Computed values

Compound & Space group & Case & measured & Functional & Remark & Result \\
\hline
trigonal ZnMg$_{2}$O$_{3}$ & P-3m1, #164 & (11-20) face, 7.5 Å thick & - & PBE+D3 & doubtful: it includes the strain energy of another functional's geometry & surface energy 2.35 J/m2 \\
trigonal SnTiS$_{3}$Se & P3m1, #156 & neutral Sn-on-Ti antisite, 24-atom simulation cell, with respect to the elemental phases & - & MACE-MPA-0 (machine-learned potential) & doubtful: it includes the strain energy of another functional's geometry & formation energy 2.68 eV \\
altaite (PbTe) & - & (001) face, 16.1 Å thick & PbTe (Fm-3m): electron affinity 4.6 eV (photoemission) & optB88-vdW & - & electron affinity 4.00 eV \\
α-Ti & - & substitutional Zr dopant, 1 out of 36 & - & PBE & - & density of states within about 0.4 eV of the Fermi level 1.262 states/eV per atom \\
trigonal NiCoFe & P3m1, #156 & - & - & EAM (force field) & - & volume 11.2 Å³/atom \\
monoclinic Ga$_{2}$Te$_{3}$ & Cc, #9 & (010) face, 12.9 Å thick & - & HSE06@PBE & - & ionization energy 5.31 eV \\
YSc2InN4 & I4/mmm & - & - & PBE & - & lattice constant a 4.692 Å; lattice constant c 9.304 Å \\
C54 TiGe2 & Fddd & (001) surface, 4.4 Å film & - & PBE & - & density of states within about 0.2 eV of the Fermi level 0.620 states/eV per atom \\
rhombohedral BiSnSbTe$_{4}$ & R3m, #160 & Zr substitutional on Bi, 1 out of 4 & - & SevenNet-0 (machine-learned potential) & doubtful: it includes the strain energy of another functional's geometry & substitution energy -1.24 eV \\
NbWCr2N2 & P4/nmm & - & - & r2SCAN & doubtful: it includes the strain energy of another functional's geometry & formation energy -0.47 eV/atom \\
tetragonal TlCsClI & P4mm, #99 & (110) face, 10.2 Å thick & - & PBEsol & - & surface energy 0.09 J/m2 \\
orthorhombic AlGa$_{2}$As$_{3}$ & Imm2, #44 & (010) face, 6.0 Å thick & - & PBEsol & - & ionization energy 5.25 eV \\
rhombohedral NiPdSi$_{4}$ & R-3m, #166 & neutral Ni-on-Si antisite (next to 1 Ni, 3 Pd and 6 Si), 24-atom simulation cell, with respect to the elemental phases & - & PET-OMat-S (machine-learned potential) & doubtful: it relaxed to a cell whose proportions differ from the given one's by over 8% & formation energy -0.31 eV \\
TaWMo2Se8 & Pmm2 & neutral W-on-Mo antisite (site 2 of 2), 24-atom cell & - & PBE+D3(BJ) & - & mean outward shift of the defect site's first shell of neighbours 0.002 Å; largest shift of a host atom 0.006 Å \\
monoclinic ordered Mg$_{0.25}$Cd$_{0.25}$Zn$_{0.5}$O & Pm, #6 & B substitutional on Zn (site 2 of 2), 1 out of 8 & - & PBEsol & - & theoretical widest gap near the Fermi level 0.868 eV; theoretical gap between filled and empty levels 0.000 eV \\
cubic Si$_{4}$Ge$_{3}$C & P-43m, #215 & - & - & PBE & - & volume 18.4 Å³/atom \\
monoclinic CoGe & - & (100) face, 17.0 Å thick & bulk CoGe (P213): band gap 0 eV (metallic, no gap) & PBEsol & - & theoretical band gap 0.00 eV \\
hexagonal BN & P-6m2, #187 & atomically thin sheet, 4L & - & LDA & - & mean electron effective mass 0.53 m_e \\
PdNiSi & P31m & Cu substituting for Si (next to 3 Ni and 6 Pd), 1 in 9 & - & PET-OMat-S (machine-learned potential) & - & substitution energy 1.56 eV \\
rhombohedral NbZrC$_{2}$ & R-3m, #166 & (11-20) face, 4.9 Å thick & - & PET-MAD-S 1.6 (machine-learned potential) & - & surface energy 3.52 J/m2 \\
monoclinic ordered Ge$_{0.4375}$Si$_{0.5625}$ & Pm, #6 & P substitutional on Si (site 5 of 9), 1 out of 18 & - & GFN1-xTB (tight binding) & - & theoretical widest gap near the Fermi level 0.278 eV; theoretical gap between filled and empty levels 0.000 eV \\
monoclinic MgSr$_{2}$B$_{2}$O$_{6}$ & C2/m, #12 & (100) face, 8.0 Å thick & - & PBE & - & electron affinity 1.22 eV \\
antifluorite Li$_{2}$Se & - & (110) face, 12.8 Å thick & - & RPBE & - & electron affinity 1.54 eV \\
trigonal WSSe & P-3m1, #164 & atomically thin sheet, 2L & - & rSCAN & - & ionization energy 4.71 eV \\